When SnS (Pnma) is measured, the volume is 24.54 Å³/atom (diffraction). r2SCAN+rVV10 gives SnS in Cmc21 a volume of 25 Å³/atom.
HSE06 hybrid DFT predicts that a neutral O vacancy (5-fold site) in Ca2PtO4 in Cmmm (28-atom cell) has a calculated widest gap near the Fermi level of 2.787 eV and a calculated gap between filled and empty levels of 2.787 eV.
HSE06 hybrid DFT predicts that a neutral As-site vacancy (V_As) in Zr5Si2As in Fmmm (32-atom cell) has a density of states within about 0.4 eV of the Fermi level of 0.702 states/eV per atom.
HSE06 hybrid DFT predicts that a neutral Mo-site vacancy (V_Mo) in Zr2MoGe6 in C222 (36-atom cell, from the pure elements) (remark: doubtful: it includes the strain energy of another functional's geometry) has a defect formation energy of 2.7 eV.
r2SCAN+rVV10 predicts that neutral antisite Ca on the Cu sublattice (Ca_Cu) in quadruple perovskite CaCu3Mn4O12 in Im-3 (40-atom cell, from the pure elements) (remark: doubtful: the cells may be in different spin or electronic states, so their differences needn't come from the stated change) has a defect formation energy of -4.9 eV.
N12 gives a neutral Cu-site vacancy (V_Cu) in CuGa2Te4 in I-42m (35-atom cell, from the pure elements) (remark: doubtful: it includes the strain energy of another functional's geometry) a defect formation energy of 0.4 eV.
r2SCAN+D3(BJ) gives a neutral Hf-site vacancy (V_Hf) (site 4 of 4) in ordered Hf0.8Ti0.2S0.8Se1.2 in P3m1 (45-atom cell) a mean outward shift of the defect site's first shell of neighbours of 0.421 Å and a largest shift of a host atom of 0.860 Å.
r2SCAN meta-GGA predicts that a neutral Cu self-interstitial (Cu_i) in Co2AgCu2Al5 in Cm (30-atom cell) has a largest shift of a host atom of 0.309 Å.
HSE12s gives the (010) surface of Y6PtZn5 in Cmmm (14.9 Å film) (remark: doubtful: it includes the strain energy of another functional's geometry) a surface energy of 1.2 J/m2.
SevenNet-l3i5 (machine-learned potential) predicts that La4SeS3O4 in Cm has a shear modulus (Hill average) of 33.81 GPa, a Young's modulus (Hill average) of 89.35 GPa, a highest zone-centre vibration of the computed cell of 474.6 cm⁻¹, an energy of mixing from LaSO and LaSeO in the Cmce structure of 4.165 meV/atom, a Poisson's ratio (Hill average) of 0.321 and a longitudinal speed of sound in a polycrystal of 4.830 km/s.
DFT (PBEsol) gives the (11-20) face of Fe in P6/mmm (7.6 Å film) (remark: doubtful) a net moment of 0.4 μB/atom.
HSE06 hybrid DFT gives SnZnSSe in P3m1 a calculated band gap of 1.5 eV.
r2SCAN+rVV10 gives SnSbTe3 in P-1 a density of states within about 0.4 eV of the Fermi level of 0.410 states/eV per atom.
DFT-LDA predicts that a substitutional Cu impurity at the Pd site (Cu_Pd) in Pd2Sn4Sb in R-3m (1 in 8) (remark: doubtful: it includes the strain energy of another functional's geometry) has a substitution energy of 1.2 eV.
PET-OMAD-S (machine-learned potential) predicts that Ta3Nb5C6Si2 in P3m1 has an elastic constant C44 of 182.3 GPa and a Poisson's ratio (Hill average) of 0.273.
DFT (PBEsol) predicts that Sc2Mn3Fe in P6_3/mmc has a lattice constant a of 4.754 Å and a lattice constant c of 8.132 Å.
HSE06 hybrid DFT predicts that the (10-10) face of Rb2AgRhCl6 in P-3m1 (12.0 Å film) has a calculated smallest direct gap of 3.234 eV.
vdW-DF-cx predicts that the (100) face of Y2Rh2Zn in Immm (10.2 Å film) (remark: doubtful: it includes the strain energy of another functional's geometry) has a surface energy of 1.7 J/m2.
Measurements on TbPd2Sn (Fm-3m) find a volume of 19.10 Å³/atom (diffraction). DFT (PBEsol) predicts that L21 TbPd2Sn has a volume of 19 Å³/atom.
HISS+SOC predicts that Pb2Sn2HgS5 in Cm (remark: doubtful) has a hole mass (harmonic mean over directions) of 0.341 m_e.
r2SCAN meta-GGA predicts that a (10-10)-cut slab of Pd6Sn2Si (about 12 Å thick (on the ordered crystal's own axes), with Pt for the outermost Pd) has a calculated band gap of 0.0 eV.
r2SCAN meta-GGA predicts that a substitutional Zn impurity at the Ni site (Zn_Ni) in CaNi4Ga8 in C2/m (1 in 8) has a density of states within about 0.4 eV of the Fermi level of 0.321 states/eV per atom.
r2SCAN+D3(BJ) gives an isolated sheet of Pd3V2S8 in P-3m1 (2 layers) a cleavage energy of 0.5 J/m2.
DFT (PBEsol) gives a neutral V-on-Mo antisite (site 1 of 3) in TaVMo6 in P4/mmm (32-atom cell, from the pure elements) a defect formation energy of -0.1 eV.